First-principles data

Compound; Space group; System; experimental value; Method; Remark; Result
ordered Sn₀.₅Ge₀.₅O₂; P-42₁m; -; -; DFT (PBEsol); -; "a 4.600 Å; c 6.111 Å; theoretical density 6.559 g/cc; average distance from each atom to its closest neighbor 1.927 Å; shortest interatomic distance 1.903 Å"
ordered Mg₀.₇₅Zn₀.₂₅O; P4/mmm; (110) slab, 10.6 Å thick film; -; DFT (PBEsol); -; electron affinity χ 2.4 eV
1T-SnSe₂; -; 2D slab, layer number N = 1; -; vdW-DF-cx; -; cleavage energy Ecl 0.3 J/m2
ordered Si₀.₅Ge₀.₅; P3m1; -; Si0.5Ge0.5 (alloy, amorphous): optical gap = 1.45 eV (film, hydrogenated a-Si,Ge:H, about 50 at.% Ge, glow discharge, Tauc plot); rVV10; -; "theoretical width of the largest electronic gap close to EF 0.394 eV; theoretical energy separation between the highest filled and lowest empty states 0.394 eV"
MgSb₂; P2₁/m; -; -; DFT (PBEsol); -; "a 4.579 Å; b-axis lattice constant 4.032 Å; c 8.443 Å; theoretical density 5.713 g/cc; average distance from each atom to its closest neighbor 2.929 Å; β (conventional cell) 93.04 °"
ordered Ge₀.₅Si₂.₅N₄; Pm; neutral Si interstitial, 28-atom supercell, referenced to the pure elements; -; RPBE; doubtful: it includes the strain energy of another functional's geometry; E_form 6.3 eV
CsYHgSe₃; Cmcm; (110) slab, 8.1 Å thick film; -; DFT (r2SCAN); -; surface formation energy 0.3 J/m2
Ca₃PbF₈; Pm-3m; O replacing F, sublattice concentration 1/16; -; SevenNet-0 (machine-learned potential); -; ΔE_sub 3.4 eV
SiC; Imm2; neutral interstitial Cu atom, supercell of 30 atoms; -; PBE+D3(BJ); -; theoretical energy separation between the highest filled and lowest empty states 0.000 eV
Bi2SbSe3; P-3m1; -; -; DFT (PBEsol); -; D(E) averaged from about 0.4 eV below to about 0.4 eV above EF 0.495 states/eV per atom
TiNbGe₂Si₂; C2; (100) slab, 8.5 Å thick film; -; SevenNet-0 (machine-learned potential); -; surface formation energy 1.1 J/m2
2H beta-GaSe; -; 2D slab, layer number N = 1; GaSe (P-6m2): ionisation energy = 5.4 eV (ultraviolet photoemission in ultrahigh vacuum); DFT (LDA); -; ionization energy 6.0 eV
PtNiGeSi; Pmn2₁; -; -; PET-OMat-S (machine-learned potential); -; formation energy -0.5 eV/atom
wurtzite AlP; P6₃mc; (10-10) slab, 16.7 Å thick film; -; optB88-vdW; doubtful: it includes the strain energy of another functional's geometry; surface formation energy 1.0 J/m2
Hf₂Nb₂C₂PN; I4/mmm; F replacing N, sublattice concentration 1/4; -; DFT (r2SCAN); -; D(E) averaged from about 0.4 eV below to about 0.4 eV above EF 0.411 states/eV per atom
NiCuAl₂; P4/mmm; -; -; DFT (LDA); -; D(E) averaged from about 0.2 eV below to about 0.2 eV above EF 0.228 states/eV per atom